r2SCAN+rVV10 gives InSn2Sb (I-42d) a visible light transmission (VLT) at 10 nm film thickness of 26 %, a localised surface plasmon Q factor (−ε1/ε2) for 633 nm light of 0.00, a R at 633 nm of 44 %, a polarised reflectance contrast ΔR at 633 nm of 0 points and a redness minus yellowness (a* − b*) of 0.0. Boltzmann equation in PET-MAD, on a structure that the potential relaxed and DFT didn't gives ordered Cd0.75Zn0.25S (P-43m) (temperature: 300) a coherence (tunnelling) conductivity normalised to total κL at 300 K (BTE, MLIP force constants) of 1.47 %, a fraction of the scattering of heat-carrying phonons arising from four-phonon (4ph) processes at 300 K in a Boltzmann transport calculation with a machine learning interatomic potential (MLIP) of 25.5 %, a phonon mean free path at 50% cumulative lattice thermal conductivity at 300 K (BTE, machine-learning potential) of 143.0 nm, an a-axis lattice thermal conductivity at 300 K (BTE, machine-learned potential) of 10.04 W/mK, a phononic thermal conductivity κph parallel to the crystallographic b axis at 300 K from the BTE with a machine learning potential (MLP) of 10.04 W/mK and a κL along c at 300 K (MLIP-BTE) of 10.04 W/mK. r2SCAN+rVV10 with independent particles and HSE06's gap, at long wavelengths gives Rb2Te2 (P6_3/mmc) a static birefringence Δn (IPA) of 0.468 and an index of refraction n(λ → ∞) at the independent-particle level of 2.11. HSE06 gives Zn2SnSiN4 (I-4) a theoretical minimum direct band gap of 2.91 eV, a theoretical density of 5.89 g/cc and an energy relative to competing phases of 42 meV per atom. HSE06 with spin-orbit coupling where it matters, averaged at 300 K, over all directions predicts that ZrTeSe2 (Pm) has a direction-averaged hole mass from HSE06 of 0.54 mₑ. r2SCAN+DMFT at 600 K with no U on the anions and a fixed double counting, paramagnetic, from the conductivity under 0.5 eV gives LaMnTe4 (P4/nmm) (double counting: fixed, kelvin: 600, wavelength: 633) a plasma energy from the DMFT conductivity integrated up to 0.5 eV of 4.54 eV. r2SCAN+rVV10 predicts that HgB2Se2 (P-3m1) has an enthalpy of formation of -0.16 eV/atom. r²SCAN gives Tl2Ba2Mg11Sb2F34 (P-1) a magnetic moment of 0.00 μ_B/atom. r²SCAN predicts that V3RhN (Pm-3m) has a magnetic moment of 0.00 μ_B/atom. r2SCAN+U gives Nb6V3O11 (P1) a theoretical density of 6.22 g/cc and an energy relative to competing phases of 37 meV per atom. PBEsol gives the (001) surface of CaRh2Si2 (I4/mmm) a surface energy per unit area of 1.37 J m⁻². r2SCAN+rVV10 gives RbSbTeSe (P1) a theoretical density of 4.64 g/cc, an energy relative to competing phases of 17 meV per atom and a cohesive energy of 2.90 eV/atom. r²SCAN gives La3TaV2O12 (C2/c) an enthalpy of formation of -3.34 eV/atom. r²SCAN gives BaCu2Ga2 (I4/mmm) an atomic volume of 21.6 Å³/atom. HSE06 gives GeSe (Pmc2_1) (carriers: electrons) a HSE06 electron effective mass along the lightest direction of 0.13 mₑ, a largest principal electron effective mass (HSE06) of 27.33 mₑ, an assured DOS mass md* for electrons from HSE06 of 0.39 mₑ, a HSE06 Fermi surface complexity factor for electrons of 2.6, an assured electron Fermi-surface complexity factor Nv*K* at the HSE06 level of 2.6 and a smallest HSE06-calculated vertical energy difference between the electron band and the next band near the CB edge of 0.25 eV. In the lab, CuO (C2/c) shows a shear modulus of 47 GPa (polycrystal, measured elastic data extrapolated to full density) and a Young's modulus of 125 GPa (polycrystal, measured elastic data extrapolated to full density). r2SCAN+U predicts that CuO (Pm-3m) has a shear modulus G of 86 GPa and a tensile modulus of 222 GPa. r²SCAN gives the (211) facet of Sn3P4 (P-43m) (remark: may be polar) a surface energy per unit area of 0.55 J m⁻². the Bethe-Salpeter equation (on r2SCAN's bands) gives NaFeAlH6 (P312) a Bethe-Salpeter binding energy Eb of the first singlet exciton of 0.961 eV, a singlet–triplet energy gap ΔEST of 374.9 meV, an oscillator strength f of the lowest-energy bright exciton, maximized over light polarization of 0.3 per nm³, a total oscillator strength of the first bright excitonic transition of 0.19 per nm³, an energy of the first non-dark singlet exciton relative to the lowest singlet of 0.000 meV and an energy offset ΔE of the lowest optically bright exciton from the lowest singlet state of 676 meV. r2SCAN+U+rVV10 gives CoOCl (Pmmn) an incompressibility of 47 GPa. r²SCAN gives LaSnBi (Cmcm) an atomic volume of 31.6 Å³/atom. r2SCAN+rVV10 gives HgGa2Te4 (P2_12_12_1) an atomic volume of 31.9 Å³/atom. r²SCAN gives the (0001) facet of V2AlC MAX phase a surface energy per unit area of 2.50 J m⁻². r2SCAN+U gives Pm7Mn9O28 (Cm) (remark: 4f moments left out) a site magnetic moment (max.) of 3.28 Bohr magnetons, a spontaneous magnetization of 0.64 T and an energetic preference for ferromagnetism over the lowest-lying alternative ordering of 2 meV per magnetic atom. Measurements on AgAlS2 (I-42d) find a band gap of 3.13 eV (chalcopyrite). HSE06 predicts that chalcopyrite AgAlS2 (I-42d) has a theoretical minimum direct band gap of 3.16 eV.